Compound  Symmetry  Functional  Computed band-gap energy [eV]  measured
Ge5As2Te8  P-3m1  r2SCAN+rVV10  0.0  -
CdMgS2  Cm, No. 8  r2SCAN meta-GGA  2.6  -
PdTa2Se2S4  C2/m, No. 12  r2SCAN+rVV10  0.0  -
ZnBi2O4  C2/m, No. 12  r2SCAN+rVV10  2.1  -
alpha-trizinc diphosphide  P42/nmc, No. 137  r2SCAN meta-GGA  0.7  band gap = 1.5 eV (tetragonal, direct)
FeSi-type ruthenium monosilicide  -  r2SCAN meta-GGA  0.3  band gap = 0.31 eV (activated resistivity)
PtScP  Pnma, No. 62  r2SCAN meta-GGA  0.0  -
CdMg5O6  C2/m, No. 12  r2SCAN meta-GGA  3.7  -